DFT results

With DFT-r2SCAN, we obtain for InGaO3 II an a-axis length of 3.329 Å, a c-axis lattice parameter of 12.07 Å, a mass density of 6.667 g/cc, a mean NN distance of 1.992 Å, a minimum first-shell coordination distance d_min of In of 2.193 Å and a longest In bond length in the first coordination shell of 2.193 Å. Measurements on it find a = 3.31, c = 12.039 Å (diffraction).

Calculations on Al1 Cu2 Ga2 in No. 164 with GAM yield a near-Fermi-level density of states (DOS, window half-width ≈ 0.2 eV) of 0.352 states/eV per atom.

Calculations on Nb3 Ta4 in No. 191 with AM05 (remark: doubtful: it includes the strain energy of another functional's geometry) yield a formation energy of 0.15 eV atom⁻¹.

Calculations on Au1 Os2 Sc3 in No. 123 with DFT-HSE06 yield a calculated energy gap of 0.00 eV.

With DFT-r2SCAN, we obtain for Fe1 N4 in No. 2 (-2% biaxial strain in the (001) plane) a near-Fermi-level density of states (DOS, window half-width ≈ 0.2 eV) of 0.177 states/eV per atom, a maximum atom-resolved spin moment of 0.000 Bohr magnetons, an energy relative to the unstrained structure of 12.49 meV per atom and an avg. in-plane stress (+ = tension) of -13.85 GPa.

With DFT-PBEsol, we obtain for Al2 Cd1 O4 in No. 111 an atomic volume of 13.1 Å³ per atom.

With DFT-r2SCAN, we obtain for Se1 Si1 Y2 in No. 166 (remark: doubtful) a room-temperature resistivity of 33.9 μΩ-cm.

Calculations on CsAgPo in P4/nmm with DFT-PBEsol (remark: doubtful) yield a harmonic mean of the directional hole effective masses of 0.381 m0.

With AM05, we obtain for Hf2CdN in Cmcm a near-Fermi-level density of states (DOS, window half-width ≈ 0.2 eV) of 0.433 states/eV per atom.

Calculations on Ag1 Au1 In2 in No. 225 with PET-OMAD-S (machine-learned potential) (remark: doubtful: the cell is unstable against strain in DFT) yield an elastic constant C11 of 66.47 GPa, an elastic constant C12 of 78.06 GPa and an elastic constant C44 of -3.56 GPa.

With BLYP, we obtain for ordered MgS0.2Se0.8 in No. 139 (+0.75% biaxial strain in the (001) plane) an energy relative to the unstrained structure of 0.891 meV per atom and an avg. in-plane stress (+ = tension) of 0.852 GPa.

Calculations on Hf1 Mg2 O1 S3 in No. 8 with HSE12s (remark: without LO-TO splitting) yield a highest Γ-point phonon frequency of 557 cm^-1.

Calculations on Al1 Fe3 Ni2 in No. 156 with DFT-PBEsol (remark: doubtful) yield a polycrystalline transverse sound velocity of 3.775 km/s and a Debye characteristic temperature from elastic data of 566.1 K.

With DFT (LDA), we obtain for Sn2CGe in P63mc a near-Fermi-level density of states (DOS, window half-width ≈ 0.2 eV) of 0.158 states/eV per atom.

Calculations on As1 Mo1 in No. 187 (-1% uniaxial strain along [0001]) with optB86b-vdW yield a near-Fermi-level density of states (DOS, window half-width ≈ 0.2 eV) of 0.480 states/eV per atom, an avg. Fermi velocity v_F of 5.201 10⁵ m/s, a direction-averaged Drude plasma frequency of 4.866 eV, an ab-plane unscreened plasma frequency of 4.625 eV, a Drude plasma frequency for light polarized along c of 5.315 eV and a ρ × λ (directional average) of 12.41 10⁻¹⁶ Ω m².

Calculations on ZnAlCl4 in P-1 with SevenNet-l3i5+D3(BJ) (machine-learned potential) yield a polycrystalline shear modulus in the Voigt-Reuss-Hill approximation of 5.68 GPa, an E_Hill of 14.50 GPa, a highest Γ-point phonon frequency of the simulation cell of 514.7 cm^-1 and a Poisson's ratio ν_H in the Hill approximation of 0.276.